Calculated properties

When monoclinic Ga2Ti2O7 (space group P2_1/c) is calculated with GAM (remark: doubtful: it includes the strain energy of another functional's geometry), the formation energy is -2.18 eV/atom.
When an isolated sheet of monoclinic Hf3Ti2S4Se6 (space group Cm) (layer number N = 1) is calculated with rVV10, the computed band gap is 0.16 eV.
We ran MACE-MPA-0 (machine-learned potential) on La substituting for Y in YGa3 (space group Pm-3m) (1 in 8) and found that its substitution energy is 0.26 eV.
When Zn4P2SbAs5 (space group Cm) is calculated with r2SCAN meta-GGA (remark: doubtful: the gap is so narrow that the bands may be inverted), the mean electron effective mass is 0.32 m_e.
When triclinic CsVSSe2 (space group P-1) is calculated with r2SCAN+rVV10, the largest spin moment on one atom is 1.028 μB.
We ran SCAN+rVV10 on a sheet of FeTa2S6 (space group C2/m) (2 layers) and found that its net magnetic moment is 0.25 μB/atom.
When rhombohedral Ir4BiAs3S4 (space group R3) is calculated with PET-OMAD-S (machine-learned potential), the transverse speed of sound in a polycrystal is 2.957 km/s and the elastic Debye temperature is 380.5 K.
We ran HSE06 hybrid DFT on Mg-site Au (Au_Mg) in orthorhombic Mg2Ag5Cu (space group Pbam) (1-in-8 replacement) and found that its density of states within about 0.4 eV of the Fermi level is 0.237 states/eV per atom.
We ran r2SCAN+SOC on a neutral vacant Sc site (Va_Sc) (next to 8 Au and 6 In) in trigonal Sc2Au3In (space group P-3m1) (supercell size: 36 atoms, reference: pure elements) (remark: doubtful: it includes the strain energy of another functional's geometry) and found that its formation energy is 2.65 eV.
When Ti-site Ag (Ag_Ti) in trigonal Zr3Ti3NiSb2 (space group P31m) (1-in-9 replacement) is calculated with r2SCAN meta-GGA, the substitution energy is 0.74 eV.
We ran r2SCAN meta-GGA on a neutral Sc vacancy in Sc2Ta3C4 (space group C2/m) (27-atom cell, from the pure elements) and found that its formation energy is 5.06 eV.
As measured, Cu2V2O7 (C2/c) has a bulk modulus of 53.9 GPa (single crystal, single-crystal X-ray diffraction in helium). We ran MACE-MPA-0 (machine-learned potential) on β-Cu2V2O7 (space group C2/c) (remark: not the ground state) and found that its bulk modulus is 36 GPa.
As measured, SrSnO3 (Pnma) has a band gap of 3.9 eV (powder, 295 K, UV-Vis-NIR reflectance). We ran PBEsol+SOC on orthorhombic SrSnO3 (space group Imma) and found that its computed widest gap near the Fermi level is 1.901 eV and its computed gap between filled and empty levels is 1.901 eV.
When tetragonal Fe3Co(100) (space group P4/nmm) (film thickness 5.6 Å) is calculated with HSE06 hybrid DFT, the net magnetic moment is 2.81 μB/atom.
When rhombohedral Zn2Al3GaSe8 (space group R-3m) is calculated with r2SCAN meta-GGA, the bulk modulus is 76 GPa.
We ran RS-DDH on triclinic Cd4Sn5GeO16 (space group P-1) and found that its computed widest gap near the Fermi level is 3.393 eV and its computed gap between filled and empty levels is 3.393 eV.